Computed values

Formula; Symmetry; Case; Theory; Remark; Result; measured
K2Ca2IBr5; Amm2; -; PET-OMat-S+D3(BJ) (machine-learned potential); -; enthalpy of formation -2.17 eV/atom; -
SrGeNb2O8; C2/m; -; rev-vdW-DF2; -; volume per atom 15.2 Å3/atom; -
Ta6VCr2Co3; Immm; -; r2SCAN+rVV10; doubtful; enthalpy of formation -0.07 eV/atom; -
PbSnSSe; P2/m; -1% [100] uniaxial strain; PET-OMat-S (machine-learned potential); -; "elastic strain energy 0.369 meV/atom; axial stress under uniaxial loading (tensile positive) -0.425 GPa"; -
Sr2LaFe2RuO9; P-3m1; -; HSE06; -; volume per atom 12.1 Å3/atom; -
D03 Fe3Ga; -; shear strain of +4.5% between the [001] and [110] directions; LDA; -; "electronic density of states near the Fermi level (within about 0.2 eV) 0.956 states/eV per atom; mean Fermi speed 2.251 10⁵ m/s; spin polarisation of the electronic states near the Fermi level -42.50 %; max. atomic spin moment m_s 2.403 Bohr magnetons"; unstrained Fe3Ga (Fm-3m): ordered moment = 2.5 μB (for Fe)
elpasolite K2LiAlH6; -; (001) plane strained biaxially by +1.6%; r2SCAN; without LO-TO splitting; top zone-centre optical mode 1506 1/cm; -
Ca2CrN2; C2/m; -; r2SCAN; -; electronic density of states near the Fermi level (within about 0.2 eV) 0.275 states/eV per atom; -
SnGe3Si6; Imm2; (100) plane strained biaxially by -3%; GFN1-xTB (tight binding); -; lowest optical-branch frequency at the BZ center (negative for an imaginary mode) 33.86 1/cm; -
InGa4P5; I-4m2; -; evGW@r2SCAN; -; calculated electronic band gap 2.11 eV; -
Ti4TaAg3; P4/mmm; -; EAM (force field); -; volume per atom 17.8 Å3/atom; -
V4CrMn; P4/mmm; -; SCAN+rVV10; -; volume per atom 12.2 Å3/atom; -